Computed values

Calculations on GeF2 (germanium(II) fluoride) in Pnma with HSE yield a calculated smallest valence-to-conduction band separation at the same k-point of 5.88 eV.
With r2SCAN+rVV10, we obtain for Ag3CsTe2 in P-1 (spin-restricted) a calculated smallest valence-to-conduction band separation at the same k-point of 0.73 eV.
Calculations on MoNaSi2O6 in C2/c with r²SCAN yield a calculated smallest valence-to-conduction band separation at the same k-point of 2.57 eV.
With HSE, we obtain for NaAsS2 in P21/c a calculated smallest valence-to-conduction band separation at the same k-point of 2.02 eV. In the lab, NaAsS2 (P21/c) shows a band gap of 2.23 eV.
With r²SCAN, we obtain for ordered Rb0.5Li2.5As in R-3m a calculated smallest valence-to-conduction band separation at the same k-point of 0.89 eV.
Calculations on Cs4CaCdSe4 in I222 with HSE yield a calculated smallest valence-to-conduction band separation at the same k-point of 3.31 eV.
With r²SCAN, we obtain for RbPaF6 in Fm-3m a calculated smallest valence-to-conduction band separation at the same k-point of 5.13 eV.
Calculations on orthorhombic palladium disulfide in Pbca with HSE yield a calculated smallest valence-to-conduction band separation at the same k-point of 1.74 eV.